DFT results

[r2SCAN] CsMnFeF6 [P41]: highest magnetic moment on any atom = 4.03 Bohr magnetons, magnetization = 0.00 T, magnetic energy difference ΔE = E_other − EFM (lowest-energy other order) = -129 meV per magnetic atom
[PBEsol] LaRu2AsP [P4/nmm]: mean atomic volume = 18 Å³/atom
[r2SCAN] USb2 (uranium diantimonide) [P4/nmm]: mass density = 9.53 g/cm³, formation energy ΔEcp relative to the most competing phases = -58 meV per atom, cohesive energy of the solid = 4.07 eV/atom, DOS(EF) = 0.50 per eV per atom [experiment: density 10.04 g/cm³ (tetragonal)]
[HSE06] 1T-LiTiS2 [P-3m1]: total magnetic moment per atom = 0.0 μB per atom
[HSE06] SrEr2O4 [Pnma]: formation energy = -3.5 eV/atom
[r2SCAN+rVV10] GaNaS2Se2 [P1]: calculated Eg^dir = 1.70 eV
[r2SCAN] CuTaF8 [C2/m]: formation energy = -2.6 eV/atom
[r2SCAN] RhSn2Sr [Cmcm]: mass density = 6.90 g/cm³, cohesive energy of the solid = 4.12 eV/atom, DOS(EF) = 0.49 per eV per atom
[PBE] Ca2NiZn6 [R-3m]: mean atomic volume = 18 Å³/atom
[PBE] Al4NiPd3 [Im-3m]: total magnetic moment per atom = 0.0 μB per atom
[r2SCAN] ZnBe2MoN4 [Pmn21]: mass density = 4.95 g/cm³, cohesive energy of the solid = 4.93 eV/atom
[r2SCAN] ErPt2Sn [P63/mmc]: exothermicity of the O2 uptake reaction = 9.86 eV per molecule, gravimetric O2 uptake in the first step = 2.4 %
[r2SCAN+U] Cl6Cr2Fe [Pnnm]: highest magnetic moment on any atom = 3.57 Bohr magnetons, magnetization = 0.23 T, magnetic energy difference ΔE = E_other − EFM (lowest-energy other order) = -20 meV per magnetic atom
[rev-vdW-DF2] Mg(OH)2·H2O [C2]: mass density = 1.94 g/cm³, formation energy ΔEcp relative to the most competing phases = 44 meV per atom
[a Pourbaix diagram (r2SCAN, with tabulated energies of ions and oxides)] β-lead(IV) oxide: maximum Pourbaix decomposition energy at pH 2 from 0.9 to 1.5 V = 0.41 eV/atom
[r2SCAN] NaLi2Be2H7 [I4/mmm]: formation energy = -0.2 eV/atom
[r2SCAN] C2O5Tm6 [R-3m] (remark: 4f moments left out): total magnetic moment per atom = 0.0 μB per atom
[r2SCAN+rVV10] Cs2S [Pnma]: mass density = 4.23 g/cm³, cohesive energy of the solid = 2.82 eV/atom [experiment: density 4.15 g/cm³ (pycnometric), cohesive energy 2.74 eV per atom (heats of formation)]
[r2SCAN] La2O2S3Sn [Cmc21]: calculated Eg^dir = 2.15 eV
[HSE06] Cs2F6Th [Fm-3m]: formation energy = -3.6 eV/atom
[r2SCAN+rVV10] F5OV2 [P1]: total magnetic moment per atom = 0.4 μB per atom
[r2SCAN] Li6Pt3Sn [R3m]: formation energy = -0.6 eV/atom
[r2SCAN] AlCo2Si2 [Cmcm]: mean atomic volume = 12 Å³/atom
[r2SCAN] NbVMn [Imma]: total magnetic moment per atom = 0.0 μB per atom
[r2SCAN+rVV10] CsTaSe5 [Cmc21]: mass density = 4.38 g/cm³, formation energy ΔEcp relative to the most competing phases = 188 meV per atom, cohesive energy of the solid = 3.89 eV/atom
[PBEsol+DMFT at 600 K with a fixed double counting] NiAs-type manganese arsenide, double counting: fixed, kelvin: 600: spectral weight on magnetic ions normalised to the total at the poorer edge of the DMFT energy gap, assigned 0 if there is no gap or a broad band sets it = 0.0 %
[r2SCAN] H4V2Zr [I41/a]: mass density = 5.64 g/cm³, cohesive energy of the solid = 3.86 eV/atom, DOS(EF) = 0.47 per eV per atom
[r2SCAN] CaCu3Na2O6 [P-1]: total magnetic moment per atom = 0.0 μB per atom
[r2SCAN+D4] Br4Cl3P [P21/m]: formation energy = -0.5 eV/atom
[PBE] AlMgSc [P-62m]: mean atomic volume = 21 Å³/atom
[r2SCAN] BaH4MgO4 [P4/nmm]: mean atomic volume = 14 Å³/atom
[r2SCAN] Ω-MoU2: G-modulus = 82 GPa, modulus of elasticity = 215 GPa